L12 AlFe$_3$ in #221 was studied in DFT (LDA), where its net moment equals 1.73 μB per atom. Experiment gives AlFe3 (Fm-3m) a saturation moment per atom of 1.3 μB.

a (100)-oriented In$_2$AlN$_3$ surface in #36 (5.1 Å thick layer) was studied in HSE06@PBE, where its ionization potential equals 5.55 eV.

Within hybrid DFT (HSE06), the (010) surface of Nb2Cr2CN in P21/m (6.1 Å film) (remark: doubtful) is found to have a calculated band gap of 0.00 eV.

Within rSCAN, TiGeSi in #22 is found to have a density of states within about 0.2 eV of the Fermi level of 0.340 states/eV per atom.

Within DFT (r2SCAN), rock-salt AgCl is found to have a lattice constant a of 5.541 Å. Experimentally, it has a = 5.54 Å.

a (100)-oriented Nb$_2$CN surface in #12 (13.4 Å thick layer) was studied in DFT-PBE, where its density of states within about 0.2 eV of the Fermi level equals 0.381 states/eV per atom.

Within DFT-PBEsol, the (100) surface of Pt2Si in I4/mmm (9.9 Å film) (remark: doubtful: it includes the strain energy of another functional's geometry) is found to have a surface energy of 1.98 J/m².

Within DFT-PBEsol, a (100)-oriented RbAuI$_3$ surface in #12 (17.6 Å thick layer) is found to have an electron affinity of 4.44 eV.

Within MACE-MPA-0+D3(BJ) (machine-learned potential), In$_6$TeSe$_2$S$_3$ in #8 is found to have a volume of 29.5 Å³ per atom.

A neutral boron interstitial (B$_{i}$) in FeN in #119 (biaxial ε$_∥$ = +2.4% on (001), 32 atoms/cell) was studied in DFT-PBEsol, where its density of states within about 0.4 eV of the Fermi level equals 0.480 states/eV per atom.

Within SevenNet-l3i5 (machine-learned potential), a sheet of Sn3ZnO4 in I4mm (1 layer) (remark: doubtful: it includes the strain energy of another functional's geometry) is found to have an energy of formation of -1.21 eV per atom.

A neutral N vacancy (next to 1 Ga and 3 In) in InGaAlN3 in Cm (36-atom cell) was studied in DFT-PBE, where its mean outward shift of the defect site's first shell of neighbours equals -0.121 Å and its largest shift of a host atom equals 0.208 Å.

Within DFT (r2SCAN), ordered Ge$_{0.375}$Sn$_{0.625}$ in #8 (remark: doubtful: it includes the strain energy of another functional's geometry) is found to have an energy of formation of 0.04 eV per atom.

A sheet of In2Ga4SeS5 in Cm (2 layers) was studied in PBEsol+D3(BJ) (remark: doubtful), where its electron affinity equals 4.31 eV.

A neutral aluminum vacancy defect (Vac$_{Al}$) in LiAl in #141 (biaxial ε$_∥$ = -0.75% on (001), 32 atoms/cell) was studied in WC (remark: doubtful: the k-mesh, or the interpolation on it, may be too coarse), where its density of states within about 0.4 eV of the Fermi level equals 0.189 states/eV per atom.

A sheet of MoW3Se2Te6 was studied in DFT (r2SCAN) (remark: doubtful: it includes the strain energy of another functional's geometry), where its energy of mixing from W2SeTe3 and Mo2SeTe3 as such sheets equals 0.980 meV/atom.

Oxygen-site phosphorus (P$_{O}$) in MgO in #139 (+0.8% biaxial strain in the (001) plane, 1/27 doping) was studied in r2SCAN+D3(BJ)-ATM, where its calculated widest gap near the Fermi level equals 3.397 eV and its calculated gap between filled and empty levels equals 0.000 eV. In experiments on undoped MgO (Fm-3m), the band gap is 7.8 eV.

Hafnium-site tin (Sn$_{Hf}$) (next to 4 C and 2 N) in Hf$_4$C$_3$N in #221 (on 1 of 16 sublattice sites) was studied in DFT-PBEsol (remark: doubtful), where its substitution energy equals 5.97 eV.

Y$_4$Pt$_4$Sn$_3$Ge in #215 was studied in DFT (r2SCAN), where its density equals 9.158 g/cm³, its mean distance to the nearest neighbour equals 2.834 Å, its lattice constant a equals 6.571 Å, its mean distance from Sn to its 4 nearest neighbours equals 2.857 Å and its mean distance from Ge to its 4 nearest neighbours equals 2.810 Å.

PbGeTi$_2$O$_6$ in #107 was studied in vdW-DF, where its hole mass (harmonic mean over directions) equals 0.879 m_e and its highest zone-centre vibration of the computed cell equals 820.8 cm⁻¹.

Neutral interstitial nitrogen (N$_{i}$) in δ-MoN in #186 (32-atom host supercell, Mo-rich regime) was studied in PET-MAD-S 1.6 (machine-learned potential), where its defect formation energy equals 7.90 eV.

Oxygen-site nitrogen (N$_{O}$) in Ba$_2$ZrTiO$_6$ in #225 (16.7% N substitution) was studied in hybrid DFT (HSE06), where its calculated widest gap near the Fermi level equals 1.492 eV, its calculated gap between filled and empty levels equals 0.000 eV, its net spin moment of the cell equals 1 μB and its largest spin moment on one atom equals 0.630 μB. Experiment gives undoped Ba2ZrTiO6 (alloy, Pm-3m) a band gap of 3.3 eV (diffuse reflectance).

Within hybrid DFT (HSE06), a sheet of PtTe2 is found to have a calculated widest gap near the Fermi level of 1.108 eV and a calculated gap between filled and empty levels of 1.108 eV.

A neutral Nb vacancy in Ta2NbC3 in P-3m1 (24-atom cell, from the pure elements) was studied in DFT-PBE, where its defect formation energy equals 4.22 eV.